hexagonal perovskite Ba5Nb4O15: calculated and measured properties

### Volume
| source | value | notes |
|---|---|---|
| DFT (PBEsol) | 14.07 Å³/atom | calculated |
| DFT (PBE) | 14.69 Å³/atom | calculated |
| optB88-vdW | 14.47 Å³/atom | calculated |
| MACE-MPA-0 (machine-learned potential) | 15.06 Å³/atom | calculated |
| vdW-DF-cx | 14.14 Å³/atom | calculated |
| HSE06+D3 | 13.86 Å³/atom | calculated |
| r2SCAN meta-GGA | 14.4 Å³/atom | calculated |
| vdW-DF2 | 15.43 Å³/atom | calculated |
| vdW-DF3-opt2 | 14.27 Å³/atom | calculated |
| r²SCAN+D3 | 14.25 Å³/atom | calculated |
| PBE0 | 14.3 Å³/atom | calculated |
| HSE06 hybrid DFT | 14.3 Å³/atom | calculated |
| BEEF-vdW | 14.86 Å³/atom | calculated |
| DFT-LDA | 13.67 Å³/atom | calculated |
| expt. | 14.28 Å³/atom | 298 K, diffraction |

### Lattice constant a
| source | value | notes |
|---|---|---|
| revTPSS | 5.806 Å | calculated |
| PBE0 | 5.792 Å | calculated |
| HSE06 hybrid DFT | 5.792 Å | calculated |
| rVV10 | 5.86 Å | calculated |
| DFT (PBEsol) | 5.767 Å | calculated |
| revPBE | 5.888 Å | calculated |
| DFT-LDA | 5.716 Å | calculated |
| r2SCAN meta-GGA | 5.811 Å | calculated |
| DFT (PBE) | 5.845 Å | calculated |
| optB88-vdW | 5.824 Å | calculated |
| B3LYP | 5.858 Å | calculated |
| r²SCAN0 | 5.778 Å | calculated |
| r²SCAN+D4 | 5.799 Å | calculated |
| SCAN | 5.804 Å | calculated |
| expt. | 5.795 Å | 293 K, powder X-ray diffraction |

### Static dielectric constant
| source | value | notes |
|---|---|---|
| PBE0 | 101 | calculated |
| DFT-LDA | 47.9 | calculated |
| DFT (PBE) | 187 | calculated |
| r²SCANh | 71.1 | calculated |
| HSEsol | 56.8 | calculated |
| revPBE+D3 | 83 | calculated |
| r²SCAN0 | 64.8 | calculated |
| r²SCAN+D3 | 58.9 | calculated |
| r2SCAN meta-GGA | 73.1 | calculated |
| DFT (PBEsol) | 64.1 | calculated |
| r²SCAN+rVV10 | 54.5 | calculated |
| HSE06 hybrid DFT | 104 | calculated |
| PBE+D3 | 77.8 | calculated |
| HSE06+D3 | 50.9 | calculated |
| expt. | 40 | ceramic, at microwave frequencies |
| expt. | 39 | powder, microwave resonator |
| expt. | 38.4 | polycrystal, microwave TE011 resonance |
| expt. | 42 | powder, microwave dielectric resonator |